At the DFT (r2SCAN) level, cubic perovskite SrSiO3 shows a ΔEf of -2.99 eV per atom. Experiment gives SrSiO3 (C2/c) a formation enthalpy of -1633 kJ/mol (298 K, Kubaschewski's thermochemical tables).